First-principles data

Formula	Symmetry	Case	Theory	Mean atomic volume [Å³ per atom]	expt.
YInN₂ (yttrium indium nitride)	C2/m	-	PET-OMAD-S (machine-learned potential)	13.5	-
LaYO3	P-3m1	+3.6% biaxial strain in the (0001) plane	MACE-MPA-0 (machine-learned potential)	15.5	-
Si5CGe4	Imm2	-	MACE-MPA-0 (machine-learned potential)	19.2	-
tetragonal SiS₂	-	-	optB88-vdW	21.8	volume 21.34 Å³/atom (diffraction)
CoZnSe₂ (cobalt zinc selenide)	Cm	-	DFT-PBE	23.0	-
intermetallic Ho₅NiAg₃	P6₃/mcm	-	DFT-PBE	24.3	-
Cs₂MnSnTe₄ (cesium manganese tin telluride)	Fddd	ε_[010] = +3.6%, uniaxial	MACE-MPA-0 (machine-learned potential)	45.2	unstrained Cs2MnSnTe4 (Fddd): volume 41.67 Å³/atom (diffraction)
Ni	Fm-3m	-	DFT-r2SCAN	10.5	volume 10.94 Å³/atom (293 K, diffraction)
YGa2	P6/mmm	-	PW91	21.2	volume 21.10 Å³/atom (diffraction)
GeSc₂Se₂Te₂	R3m	-	rev-vdW-DF2	27.1	-
Sr₂V₃O₉ (strontium vanadium oxide)	Cc	-	PBE+U	13.8	-
ZrTi3N4	Cmmm	-	GFN1-xTB (tight binding)	9.3	-
ordered Hf₀.₆Ti₀.₄N	R3̄m	ε_[0001] = -2%, uniaxial	PET-OMAD-S (machine-learned potential)	10.5	-
ordered In₀.₇₅Al₀.₂₅P	Cm	ε_[001] = -0.8%, uniaxial	vdW-DF-cx	24.6	-
TaWCrC (tantalum tungsten chromium carbide)	P3m1	-	DFT-PBE	13.1	-
intermetallic TiNbAl₂	P3m1	-	PET-MAD-S 1.6 (machine-learned potential)	16.9	-